Simulation summary

revPBE+D3 predicts that PrAlO3 (space group R-3c) has a static dielectric constant of 23.9. Experiment gives it a static permittivity of 25. PBE0 predicts that perovskite BaSnO3 has a static dielectric constant of 19.1. Experimentally, it has a static permittivity of 20 (perovskite, ceramic). r2SCAN gives YAP (YAlO3) a static dielectric constant of 16.5. In experiments on it, the static permittivity is 16 (300 K, at 10 GHz). r²SCAN+rVV10 predicts that B1 PbSe has a static dielectric constant of 198.0. As measured, it has a static permittivity of 200 (NaCl type, 300 K). r²SCAN, with HSE06's ε∞ predicts that perovskite RbMnF3 has a static dielectric constant of 8.0. Experiment gives RbMnF3 (Pm-3m) a static permittivity of 9.02 (300 K, from infrared reflection analysis, infrared reflectivity). r²SCAN0 predicts that melilite-type Ca2ZnSi2O7 has a static dielectric constant of 10.2. Experimentally, it has a static permittivity of 11 (polycrystal, microwave measurement). BLYP gives Be2SiO4 (space group R-3) a static dielectric constant of 6.3. In experiments on Be2SiO4 (R-3), the static permittivity is 6.22. revPBE predicts that rutile ZnF2 (space group P42/mnm) has a static dielectric constant of 9.2.